DFT results

The (101) surface of Th5C4F (space group C2/m) was studied in DFT (r2SCAN), where its electron work function equals 2.27 eV.
alpha-germanium(II) telluride (space group No. 160) was studied in vdW-DF3-opt2, where its volume per atom equals 27.4 A^3/atom. As measured, GeTe (Fm-3m) has a volume of 26.81 Å³/atom (diffraction).
Within HSE06 with spin-orbit coupling where it matters, averaged at 300 K, over all directions, ordered Hg0.25Cd0.75Se (space group No. 215) is found to have a direction-averaged hole mass from HSE06 of 0.67 m_e.
Within DFT (r2SCAN), Mg5TeS4 (space group I4/mmm) is found to have a modulus of elasticity in shear of 48 GPa and a tensile modulus of 117 GPa.
Ti4TaN4 (space group No. 87) was studied in DFT (r2SCAN), where its formation energy from the elements equals -1.70 eV atom⁻¹.
Li5Ni7O12 (space group No. 5) was studied in DFT (r2SCAN), where its net magnetic moment μ equals 0.00 μ_B/atom.
Within hybrid DFT (HSE06), In8Tc(PF6)7F6 (space group P1) is found to have a calculated smallest direct gap of 2.06 eV.
Ti3Re2Au (space group No. 123) was studied in DFT (r2SCAN), where its volume per atom equals 15.6 A^3/atom.
Within RPBE, BiPtSe (space group P213) (face: (1 1 0)) (remark: on (110)) is found to have a PZC (RPBE) of -0.16 V and an areal double-layer capacitance C_dl from DFT-RPBE of 15.5 μF/cm².
GaIrO4 (space group P21/c) was studied in DFT (r2SCAN), where its density ρ equals 8.72 g/cm³, its energy relative to the most stable decomposition products equals -4 meV/atom, its E_coh equals 4.90 eV atom⁻¹ and its density of states at the Fermi level equals 0.09 per eV per atom.
Y4Mg3Rh2 (space group No. 10) was studied in DFT (r2SCAN), where its minimum site-exchange energy of two unlike atoms equals 0.79 eV.
Within r2SCAN+rVV10, the (100) face of lanthanum orthoantimonate (LaSbO4) (space group No. 14) is found to have an ionization potential (IP) of 6.05 eV.
K2NiF4-type Ba2RuO4 was studied in DFT (r2SCAN) (remark: the magnetic order is undecided), where its net magnetic moment μ equals 0.29 μ_B/atom.
Within DFT (r2SCAN), ordered Hg0.2Zn0.8Te0.2Se0.8 (space group No. 44) is found to have a volume per atom of 25.0 A^3/atom.
beta-yttrium(III) fluoride was studied in r2SCAN (on a learned potential's structures, which DFT didn't relax again where its forces were small, with any size correction from that potential's own relaxations), where its 3D F vacancy migration barrier equals 0.236 eV.
Within hybrid DFT (HSE06), zirconium(IV) oxide (ZrO2) (space group No. 137) is found to have a calculated smallest direct gap of 5.80 eV. Measurements on ZrO2 (tetragonal, P42/nmc) find a smallest direct gap of 5.87 eV (film, nanostructure, 5 nm layers in Al2O3 nanolaminate, Al2O3 absorption subtracted, optical transmission and reflection).
La5Ta2O12 (space group No. 12) was studied in DFT (r2SCAN), where its formation energy from the elements equals -3.56 eV atom⁻¹.
Al2Ge2O7 (space group No. 162) was studied in DFT (r2SCAN), where its formation energy from the elements equals -2.48 eV atom⁻¹.
Within DFT (r2SCAN), Fe2Ga3 (space group No. 164) (remark: the magnetic order is undecided) is found to have a maximum magnetic moment on an individual atom of 2.45 Bohr magnetons, a saturation magnetic polarisation J_s of 0.00 T, an abs((N_↑ − N_↓)/(N_↑ + N_↓)) at E_F of 0.00 % and an energy change from FM to the most stable non-FM ordering of -1 meV per magnetic atom.
Fe5Al6(114) (space group No. 71) was studied in DFT (r2SCAN), where its electron work function equals 4.34 eV.
ZrNiGe2 (space group No. 55) was studied in DFT (r2SCAN), where its bulk modulus B equals 148 GPa.
Within DFT (r2SCAN), C15 ZrIr2(110) (remark: perhaps lowered by a distortion) is found to have a specific surface energy of 2.18 J m⁻².
Within DFT (r2SCAN), Mn5ZnGa4 (space group No. 123) (remark: the magnetic order is undecided) is found to have a net magnetic moment μ of 0.34 μ_B/atom.
Au6InAl2(111) (space group No. 15) was studied in DFT (r2SCAN), where its electron work function equals 4.67 eV.